Computed values

With r2SCAN meta-GGA, we obtain for AcSnGe [Imma] a volume of 29.7 Å^3/atom.
Calculations on uranyl sulfate (UO₂(SO₄)) [C2/m, #12] with r2SCAN+rVV10 yield a volume of 14.7 Å^3/atom. In the lab, UO2(SO4) (P21/c) shows a volume of 15.08 Å³/atom (diffraction).
Calculations on Al₅Cr₂V₅O₁₈ [P3̄, #147] with HSE06 hybrid DFT yield a volume of 9.3 Å^3/atom.
With r2SCAN meta-GGA, we obtain for Ti₂Os [P3̄m1, #164] a volume of 15.3 Å^3/atom.
Calculations on Ir₂Si [P3̄m1, #164] with r2SCAN+rVV10 yield a volume of 13.6 Å^3/atom.
Calculations on LiGe₁₀MoTe₈Se₄ [P3m1, #156] with r2SCAN+rVV10 yield a volume of 25.0 Å^3/atom.
With r2SCAN meta-GGA, we obtain for triiron aluminide (Fe₃Al) [P4/mmm, #123] a volume of 12.2 Å^3/atom.
With r2SCAN meta-GGA, we obtain for CsNaSi₆As₆ [P2₁/m, #11] a volume of 27.7 Å^3/atom.
Calculations on ScCuSb [R3m, #160] with r2SCAN meta-GGA yield a volume of 20.0 Å^3/atom.
Calculations on TlBi₁₅O₈F₃₂ [P1, #1] with r2SCAN+rVV10 yield a volume of 13.6 Å^3/atom.
Calculations on CsIn₂AsSe₂ [P4̄m2, #115] with r2SCAN+rVV10 yield a volume of 31.2 Å^3/atom.
Calculations on Co12PdCu2 [C2/m] with r2SCAN meta-GGA yield a volume of 11.2 Å^3/atom.
With vdW-DF3-opt2, we obtain for BaMoS4 [C2/m] a volume of 27.2 Å^3/atom.
With r2SCAN meta-GGA, we obtain for IrV₂O₆ [P4₂/mnm, #136] a volume of 10.0 Å^3/atom.
Calculations on NiMo₂O₇ [P2/c, #13] with r2SCAN+U+rVV10 yield a volume of 11.0 Å^3/atom.
With r2SCAN meta-GGA, we obtain for Zr₁₅Ge₆C₁₀ [P3̄m1, #164] a volume of 15.6 Å^3/atom.